EuCuSF (P4/nmm): theory against experiment

### Lattice constant c
| source | value | notes |
|---|---|---|
| DFT (PBEsol) | 8.467 Å | calculated |
| experiment | 8.642 Å | diffraction |
| experiment | 8.643 Å | - |

### Lattice constant a
| source | value | notes |
|---|---|---|
| DFT (PBEsol) | 3.834 Å | calculated |
| experiment | 3.949 Å | diffraction |
| experiment | 3.947 Å | - |

### Volume
| source | value | notes |
|---|---|---|
| HSE12s | 17 Å³/atom | calculated |
| SevenNet-l3i5 (machine-learned potential) | 16.63 Å³/atom | calculated |
| hybrid DFT (HSE06) | 16.89 Å³/atom | calculated |
| DFT (r2SCAN) | 16.33 Å³/atom | calculated |
| DFT (PBEsol) | 15.56 Å³/atom | calculated |
| PET-OMat-S (machine-learned potential) | 16.61 Å³/atom | calculated |
| experiment | 16.85 Å³/atom | diffraction |